W$_2$V$_3$O$_{12}$ (space group Pbcn) by r²SCAN+U -> atomic volume 15.9 A^3/atom
La$_2$Ca$_3$Ge$_3$O$_{12}$ (space group Ia$\bar{3}$d) by r2SCAN meta-GGA -> density ρ 4.76 g/cm³, decomposition energy ΔE$_d$ (compound minus competing phases) 79 meV per atom, cohesive energy of the solid 5.79 eV atom⁻¹
Sc$_3$Sb$_2$Se (space group Immm) by the bands' velocities (r²SCAN, with PBEsol's spin-orbit correction) -> ħω_p (r²SCAN) 3.70 eV
SnZrO$_4$ (space group Cmmm) by HSE06 hybrid DFT -> net spin moment 0.00 μ_B/atom
Ga$_2$Ca$_3$N$_4$ (space group C2/c) by Boltzmann equation in the hybrid HSE06 -> coherence (tunnelling) conductivity normalised to total κ$_L$ at room temperature (HSE06 + BTE) 11.98 %, ratio of largest to smallest principal lattice thermal conductivity at room temperature from the phonon Boltzmann equation at the HSE06 level 1.47, HSE06 lattice thermal conductivity along the least conductive direction at room temperature 3.93 W/mK, HSE06-BTE average phonon linewidth normalized by frequency at room temperature 2.32 %, average lattice thermal conductivity at room temperature from the Boltzmann transport equation (HSE06) 4.63 W/mK
PbY2Te4 (space group C2/m), (100) surface by r²SCAN+rVV10 -> specific surface energy 0.28 J/m²
AlPO$_4$ (space group I$\bar{4}$) by r2SCAN meta-GGA -> density ρ 2.21 g/cm³, decomposition energy ΔE$_d$ (compound minus competing phases) 7 meV per atom, cohesive energy of the solid 5.90 eV atom⁻¹; vs measured: AlPO4 (phase not stated): density = 2.56 g/cm³ (specific gravity)
MnCs$_3$H$_5$ (space group I4/mcm), gap: HSE06 by r²SCAN with the gap of HSE06, with independent particles -> absorber thickness for OD = 3 at λ = 193 nm 170 nm, optical constant n of the film at a wavelength of 193 nm 1.81, film extinction coefficient at 193 nm 0.62
BiTaO4 (space group Pnna) by r²SCANh -> computed minimum vertical gap between the valence and conduction bands 4.40 eV, computed electronic band gap E$_g$ with SOC included 4.10 eV, density ρ 9.12 g/cm³, decomposition energy ΔE$_d$ (compound minus competing phases) -37 meV per atom; vs measured: BiTaO4 (P-1): band gap = 2.77 eV (powder, UV-visible diffuse reflectance); BiTaO4 (phase not stated): density = 9.149 g/cm³ (from XRD lattice parameters); BiTaO4 (P-1): band gap = 3.06 eV (powder, UV-vis diffuse reflectance)
Ga$_2$Zn$_3$Ca$_3$ (space group Cmcm) by r²SCAN, from the optical spectrum -> intraband plasma frequency 3.55 eV
B20 RuGe (space group P2$_1$3) by mBJ -> computed minimum direct gap minus fundamental gap with the modified Becke–Johnson potential 0.12 eV
GeTeO$_5$ (space group P2$_1$) by r2SCAN meta-GGA -> net spin moment 0.00 μ_B/atom
hexagonal Pt$_2$Si(21$\bar{3}$1) surface by r2SCAN meta-GGA -> specific surface energy 1.54 J/m²
Al$_2$Cu$_2$SeS$_3$ (space group C2) by r2SCAN meta-GGA -> atomic volume 19.1 A^3/atom
calcite LuBO$_3$ by HSE06 hybrid DFT -> computed E$_{gap}$ 6.95 eV
Hf$_3$Te (space group Pm$\bar{3}$m) by G0W0@r²SCAN -> excited-electron lifetime at 2 eV from one-shot GW 5.7 fs, G0W0 electron inelastic mean free path at 2 eV 3.0 nm, G0W0 electron inelastic mean free path at 5 eV 0.6 nm, G0W0 hole lifetime at 2 eV 2.9 fs, hot-hole inelastic mean free path λ$_h$ at 2 eV from one-shot GW 1.4 nm
Sr$_3$As$_4$ (space group Fdd2) by r2SCAN meta-GGA -> largest eigenvalue of κ$_{lat}$ (r2SCAN, phonon BTE, T = 300 K) 1.73 W/mK, ratio of polycrystalline to single-crystal lattice thermal conductivity for 50 nm grains at room temperature in r2SCAN 61.9 %
Ga$_5$Nd$_3$SiO$_{14}$ (space group P3) by r2SCAN meta-GGA -> static k value 21.3
CaGeO$_3$ wollastonite (space group P$\bar{1}$) by HSE06, with r²SCAN's spin-orbit correction -> computed energy gap of the photodiode's absorbing layer 5.42 eV
Zr$_5$BN$_4$ (space group I4/m) by r2SCAN meta-GGA -> shear modulus 164 GPa, Young's modulus 401 GPa
Pd$_2$AsTe (space group P$\bar{6}$m2) by r²SCAN, from the Fermi surface -> mean free-carrier plasma frequency ω$_{pl}$ 5.85 eV
zircon-type CrTmO$_4$ by r²SCAN+U (remark: 4f moments left out) -> maximum local moment m$_{max}$ 0.81 Bohr magnetons, net magnetization 0.15 T, energetic preference for ferromagnetism over the lowest-lying alternative ordering 5 meV per magnetic atom
SnGa$_4$Sb$_2$Te (space group I$\bar{4}$) by r²SCAN+rVV10 -> ΔH$_f$ -0.18 eV atom⁻¹
ZrGe$_2$O$_6$ (space group P4$_2$/mnm) by HSE06 hybrid DFT -> computed E$_{gap}$ 4.46 eV
NiMgP (space group Pnma) by r2SCAN meta-GGA -> shear modulus 60 GPa, Young's modulus 156 GPa
Au$_2$SrO$_4$ (space group I4$_1$/a) by r²SCAN0 -> computed minimum vertical gap between the valence and conduction bands 4.39 eV, density ρ 9.39 g/cm³, decomposition energy ΔE$_d$ (compound minus competing phases) -203 meV per atom
IrSr$_2$O$_3$ (space group Immm) by r2SCAN meta-GGA -> B$_0$ 121 GPa
Fe$_9$Ti$_2$Y (space group R$\bar{3}$m) by r2SCAN meta-GGA -> B$_0$ 141 GPa
Cu$_3$Pt$_4$La$_2$(021) surface (space group Cmce) by r2SCAN meta-GGA -> E$_{vac}$ − E$_F$ 4.24 eV
Sn$_3$Ag$_8$ (space group C2/m) by r2SCAN meta-GGA -> net spin moment 0.00 μ_B/atom
RuCoCaO$_5$ (space group P$\bar{1}$) by r2SCAN meta-GGA -> ΔH$_f$ -1.74 eV atom⁻¹
orthorhombic SnMgN$_2$(210) surface by r2SCAN meta-GGA (remark: may be polar) -> specific surface energy 1.88 J/m²